DFT results

According to PBEsol+D3(BJ), K2NiF4-type C2S in I4/mmm (+2.4% uniaxial strain along [110], other dimensions held) has a ⟨ε_∞⟩ of 3.798 and a mean long-wavelength refractive index of 1.949. Measurements on unstrained Ca2SiO4 (β (larnite), P21/c) find a refractive index of 1.715 (at 589 nm).
At the HSE06 hybrid DFT level, griceite (lithium fluoride) (-0.8% biaxial strain in the (110) plane) shows a theoretical E_g (direct) of 11.56 eV. When unstrained LiF (Fm-3m) is measured, the band gap is 13.7 eV (single crystal, optical absorption).
At the PET-MAD-S 1.6+D3(BJ) (machine-learned potential) level, InGaTe3 in Cmc21 shows an average volume per atom of 32 Å^3/atom.
At the HSE06 hybrid DFT level, monoclinic V6Pb2BaO18 in C2 (+4.5% shear strain between [001] and [010]) shows a mean nearest-neighbor separation of 1.766 Å, a shortest bond length from O to its first coordination sphere of 1.619 Å and a first-shell O bond distance (max.) of 1.809 Å.
According to optB86b-vdW, rhombohedral AlIn3Sb2As2 in R3m has a DOS near E_F (about ±0.2 eV) of 0.040 states/eV per atom.
At the DFT-LDA level, orthorhombic Ru (ruthenium metal) in Fmm2 shows an average volume per atom of 13 Å^3/atom. Experimentally, Ru (P63/mmc) has a volume of 13.55 Å³/atom (diffraction).
At the HSE06 hybrid DFT level, hexagonal SnCo3CaGe in P-6m2 (on the lattice of CaRh3SnGe) (remark: doubtful; without LO-TO splitting) shows an ω_max(Γ) of 269 cm^-1.
According to GGA-PBEsol, orthorhombic Al2RuW in Cmcm (remark: without LO-TO splitting) has an ω_max(Γ) of 386 cm^-1.
At the r2SCAN meta-GGA level, rhombohedral VB2 (vanadium diboride) in R-3m shows a Debye temperature from elastic constants of 1016 K. Experiment gives VB2 (P6/mmm) a Debye temperature of 880 K.
According to PET-OMAD-S (machine-learned potential), Cu2Ga3 in P-3m1 has an average volume per atom of 15 Å^3/atom.
According to r2SCAN meta-GGA, tetragonal Cu2PdNi5 in I4/mmm has an average volume per atom of 11 Å^3/atom.
According to HSE03, trigonal Ba3GeSn2O9 in P-3m1 (on the lattice of Ba3PbSn2O9) (remark: doubtful) has a theoretical bandgap energy of 0.7 eV.
At the optB88-vdW level, CdSbBr in P21/m shows a theoretical E_g (direct) of 1.088 eV.
According to GGA-PBEsol, rhombohedral TeSeO6 in R32 (2 + 2 superlattice) has an average volume per atom of 11 Å^3/atom.
At the HSE06 hybrid DFT level, Zr3TiN4 in Pmm2 (remark: doubtful: it includes the strain energy of another functional's geometry) shows an enthalpy of formation of -1.7 eV/atom.
At the WC level, orthorhombic AuRb2Br in Cmcm shows a theoretical bandgap energy of 0.2 eV.